DFT results

When Sc5TiIn6(001) surface [Immm] (slab thickness = 6.6 Å) is calculated with HISS, the E_vac − EF is 3.92 eV.

When Ti2V2Cu [Fmmm] is calculated with HISS, the DOS near EF (about ±0.4 eV) is 0.801 states/eV per atom.

We ran DFT-PBEsol on LaSm3N4 [Pm-3m] and found that its B0 is 132 GPa.

When calcium-site lead in scheelite calcium wolframate (doped with 12.5% lead) is calculated with DFT-HSE06, the theoretical widest gap in the density of states around EF is 5.135 eV and the theoretical energy of the lowest unoccupied state relative to the highest occupied state is 5.135 eV.

We ran DFT-PBEsol on RhAl4Ge(110) surface [I4_1/amd] (slab thickness = 4.2 Å) and found that its E_vac − EF is 4.62 eV.

When a neutral vacant sulfur site (next to 3 Mo and 1 Y) in Chevrel-phase YMo6S8 (cell size N_atoms = 30) is calculated with DFT-r2SCAN, the average outward breathing displacement of the defect's nearest neighbours is 0.018 Å and the maximum host-atom displacement is 0.074 Å.

We ran DFT-HSE06 on a neutral vacant titanium site (site 2 of 3) in NbTi5Si6 [Immm] (cell size N_atoms = 24) and found that its DOS near EF (about ±0.4 eV) is 0.436 states/eV per atom.

When zinc-site indium in Sc2TiZnN [P2/m] (1 of 6 replaced) is calculated with DFT-r2SCAN, the energy of substitution is -0.64 eV.

We ran DFT-r2SCAN on scandium-site niobium in cubic Laves phase ScNi2 (1 of 8 replaced) and found that its DOS near EF (about ±0.4 eV) is 0.818 states/eV per atom.

We ran DFT-r2SCAN on zirconium-site niobium in ZrTiPd2Cu2In2 [P-4m2] (1 of 4 replaced) and found that its DOS near EF (about ±0.4 eV) is 0.402 states/eV per atom.

When Mn3Si [Fm-3m] is calculated with DFT-PBEsol (remark: doubtful), the V/N is 10.8 Å^3/atom. As measured, it has a volume of 11.67 Å³/atom (diffraction).

When manganese-site zinc in Ta2CrMn3 [R-3m] (doped with 8.33% zinc) is calculated with DFT-r2SCAN (remark: doubtful), the DOS near EF (about ±0.4 eV) is 0.794 states/eV per atom, the electron spin polarization in an energy window around EF is 18.71 %, the total spin moment per cell is 15.16 Bohr magnetons and the maximum atom-resolved spin moment is 2.353 Bohr magnetons.

When lanthanum-site potassium (site 1 of 2) in La6Sb5Se [C2/m] (1 of 18 replaced) is calculated with DFT (LDA), the DOS near EF (about ±0.4 eV) is 0.200 states/eV per atom.

When Mo substituting for Nb in Rb2NbSeCl5 [I4mm] (1 in 4) is calculated with PBEsol+DMFT, the largest lasting magnetic moment of any d shell in the paramagnetic regime is 1.051 Bohr magnetons and the largest instantaneous d-electron local moment is 1.874 Bohr magnetons.

We ran PET-MAD-S 1.6 (machine-learned potential) on tantalum-site hafnium (site 3 of 4) in Ta2WAlC2 [P3m1] (1 of 16 replaced) and found that its energy of substitution is -0.37 eV.

We ran DFT-PBEsol on titanium-site zirconium in Ti2In5 [P4/mbm] (1 of 8 replaced) and found that its DOS near EF (about ±0.4 eV) is 0.658 states/eV per atom.